HSE06 gives CdCoF5 (Immm) a largest atomic spin magnetic moment of 3.338 Bohr magnetons.
B3PW91 gives GdSF (P4/nmm, no. 129) a largest atomic spin magnetic moment of 6.850 Bohr magnetons.
HSE06+D3(BJ) predicts that CuSiO3 (Pmma, no. 51) (-0.8% biaxial strain in the (001) plane) (remark: not the ground state) has a largest atomic spin magnetic moment of 0.751 Bohr magnetons.
PBEsol+U gives BaMnOsO6 (P312, no. 149) (-4.5% biaxial strain in the (0001) plane, other dimensions held) a largest atomic spin magnetic moment of 2.919 Bohr magnetons.
LAK predicts that K2MnS2 (Ibam, no. 72) (-1.5% uniaxial strain along [100]) has a largest atomic spin magnetic moment of 4.365 Bohr magnetons. As measured, unstrained K2MnS2 (orthorhombic K2MnS2 type, Ibam) has an ordered moment of 2.279 μB (single crystal, for Mn, 4 K, single-crystal neutron diffraction).
r2SCAN gives ZrCo3 (Pm-3m, no. 221) (on the lattice of ZrIr3) a largest atomic spin magnetic moment of 1.327 Bohr magnetons.
mBEEF predicts that Cu2MnZrS4 (Fmm2, no. 42) has a largest atomic spin magnetic moment of 4.252 Bohr magnetons.
PBEsol+SOC gives PuCl3 (P63/m) a largest atomic spin magnetic moment of 4.643 Bohr magnetons and a maximum absolute m_orb over all atomic sites of 3.401 Bohr magnetons.
r2SCAN+rVV10 gives MnPdSeS3 (Cm, no. 8) (+1.6% uniaxial strain along [010]) a largest atomic spin magnetic moment of 3.228 Bohr magnetons, an E_strain of 1.575 meV per atom and a uniaxial stress σ (positive in tension) of 1.632 GPa.
LDA predicts that Pb2MnWO6 (C2/m, no. 12) (spins 120° spiral) has a largest atomic spin magnetic moment of 4.054 Bohr magnetons and an energy relative to the ferromagnetically initialized state of -21.36 meV per Mn atom.
HSE06 predicts that a sheet of CoCrS2Br2 (+1% uniaxial strain along a shortest lattice vector) has a largest atomic spin magnetic moment of 2.806 Bohr magnetons.
HSE06 gives TiVMo2O6 (R3) (-2% uniaxial strain along [0001]) (remark: doubtful) a largest atomic spin magnetic moment of 2.033 Bohr magnetons.
r2SCAN predicts that Mn2RuC6As6 (P-31m, no. 162) (remark: not the ground state) has a largest atomic spin magnetic moment of 4.276 Bohr magnetons.
PBEsol+SOC gives Cu2CrGaO4 (P-3m1, no. 164) (spins parallel) a largest atomic spin magnetic moment of 2.814 Bohr magnetons and a maximum absolute m_orb over all atomic sites of 0.030 Bohr magnetons.
r2SCAN+D3(BJ) predicts that MgIrF6 (R-3, no. 148) has a largest atomic spin magnetic moment of 0.600 Bohr magnetons.
HSE06 gives FeNiF6 (R-3, no. 148) (at 4 GPa) (remark: doubtful: the run may have ended in a false, metastable or unconverged electronic or spin state) a largest atomic spin magnetic moment of 4.175 Bohr magnetons.
M06-SX predicts that CrInTe4 (P2/m, no. 10) (-3% uniaxial strain along [010]) has a largest atomic spin magnetic moment of 3.329 Bohr magnetons.
WC predicts that LiFeBr2I2 (C2, no. 5) has a largest atomic spin magnetic moment of 3.529 Bohr magnetons.
PBEsol+U gives Cs2MnCl5Br (I4mm, no. 107) (spins 120° spiral) a largest atomic spin magnetic moment of 3.090 Bohr magnetons and an energy relative to the ferromagnetically initialized state of -1.127 meV per Mn atom.
HSE06 predicts that Pr2O2S (P-3m1, no. 164) has a largest atomic spin magnetic moment of 1.892 Bohr magnetons.
r2SCAN predicts that Na2CuF4 (P21/c, no. 14) (+2.4% biaxial strain in the (010) plane) has a largest atomic spin magnetic moment of 0.755 Bohr magnetons.
PBEsol gives BaTaCoO6 (P312, no. 149) (spins 120° spiral) a largest atomic spin magnetic moment of 1.209 Bohr magnetons and an E − E(parallel-spin start) of 70.19 meV per Co atom.
rev-vdW-DF2 predicts that tetragonal BiFeO3 has a largest atomic spin magnetic moment of 3.658 Bohr magnetons. As measured, BiFeO3 (R3c) has an ordered moment of 3.9 μB (for Fe, give or take 0.2, including the spin that spreads onto neighbouring oxygen, at 5 K, by inelastic neutron scattering, on a single crystal).
PBEsol+U predicts that ZnCoO2 (Pmmm, no. 47) has a largest atomic spin magnetic moment of 2.668 Bohr magnetons.